First-principles data

MACE-MPA-0+D3(BJ) (machine-learned potential) predicts that AgLiNb₂O₆ [R3, rhombohedral] has an E_form of -2.29 eV/atom. r²SCAN gives ScPb2SbO6 [P4/mmm] (at 6 GPa) a computed band gap of 2.70 eV. PET-OMat-S (machine-learned potential) predicts that MnCo₄Ni₃ [P-4m2, tetragonal] has an elastic modulus C44 of 127.3 GPa. PET-OMat-S (machine-learned potential) gives FeCo₆Pt [P4/mmm, tetragonal] a V/N of 11.6 Å³ per atom. MACE-MPA-0+D3(BJ) (machine-learned potential) predicts that GaSbCl₃I₃ [P3, trigonal] has an E_form of -0.93 eV/atom. PBE gives AsMnO₃ [I4mm, tetragonal] (remark: doubtful: it includes the strain energy of another functional's geometry) an E_form of -1.07 eV/atom. PBEsol predicts that rock-salt InSb [Fm-3m] (remark: doubtful) has a Fermi velocity averaged over the Fermi surface of 10.27 10⁵ m/s. PET-OMat-S (machine-learned potential) predicts that Ge3Si7 [R3m] has an elastic modulus C44 of 51.09 GPa, a Voigt-Reuss-Hill Poisson ratio ν_VRH of 0.205, a theoretical Vickers hardness (Hv, empirical model) of 8.559 GPa, a longitudinal sound velocity vl (polycrystalline) of 6.877 km/s, a shear sound speed (polycrystalline) of 4.187 km/s and a Debye temperature from elastic constants of 496.9 K. LDA predicts that Cd2SSe [P3m1] (+1.6% biaxial strain in the (10-10) plane) has a computed band gap of 0.21 eV. LDA predicts that CoIn₃ [P4₂/mnm, tetragonal] has a V/N of 19.4 Å³ per atom. In the lab, it shows a volume of 20.68 Å³/atom (diffraction). PBEsol predicts that GdAlO₃ (gadolinium aluminate) [R-3c, rhombohedral] has a net magnetic moment μ of 1.40 μB per atom. PBE predicts that TaNb₃N₄ [C2, monoclinic] (C2 ordering, 44% unlike pairs) (remark: doubtful: it includes the strain energy of another functional's geometry) has an E_form of -1.16 eV/atom. PBE gives Ba4AlSn3 [Pmm2] (+3.6% biaxial strain in the (001) plane) a V/N of 41.7 Å³ per atom. WC gives CoSe (cobalt(II) selenide) [P6₃/mmc, hexagonal] a density of electronic states g(E) within roughly 0.2 eV on either side of the Fermi level of 0.927 states/eV per atom and a Fermi velocity averaged over the Fermi surface of 3.239 10⁵ m/s. PBE gives Sr2HfTiO6 [Pmm2] (remark: doubtful: it includes the strain energy of another functional's geometry) an E_form of -3.27 eV/atom. PBE predicts that AgZn₂InSe₄ [I-42m, tetragonal] (P = 0.5 GPa) has a length of lattice vector a of 5.911 angstrom, a c-axis length of 11.84 angstrom, a density of 5.372 g cm⁻³, a mean nearest-neighbour distance of 2.529 angstrom and an average of the 4 shortest interatomic distances from the Ag site of 2.634 angstrom. HSE06@PBE gives Cs₂SnICl₅ [I4mm, tetragonal] ((100) biaxial strain, ε∥ = +3%, ε⊥ = 0) a computed band gap of 2.78 eV. PET-OMat-S (machine-learned potential) gives GaAlAsSb [R3m] an incompressibility of 52 GPa. LDA predicts that Ba₆PbSnO₂ [P4/mmm, tetragonal] has an E_form of -1.57 eV/atom. PBE+D3(BJ) predicts that TiVI6 [P-31m] (+1% uniaxial strain along [0001]) has a length of lattice vector a of 6.956 angstrom, a c-axis length of 6.536 angstrom, a density of 5.215 g cm⁻³, a mean nearest-neighbour distance of 2.757 angstrom, a shortest I nearest-neighbour distance of 2.757 angstrom and a maximum distance from I to its first-shell neighbors of 2.760 angstrom. r2SCAN+D3(BJ)-ATM gives In6PAs5 [P3m1] an E_form of -0.37 eV/atom. PBEsol predicts that CsScBr₂Cl [P4/mmm, tetragonal] (ε_biax = +2.25% in the (110) plane) has a V/N of 29.8 Å³ per atom. r²SCAN gives FeCoPdNi [Pmmm, orthorhombic] a net magnetic moment μ of 1.46 μB per atom. Measurements on Fe0.25Co0.25Ni0.25Pd0.25 (alloy, Fm-3m) find a saturation moment per atom of 1.478 μB (magnetization isotherm at 50 K). PBE gives AlGa₃O₆ [Cm, monoclinic] (ε_biax = +1% in the (010) plane) an electron effective mass m* of 0.26 m_e.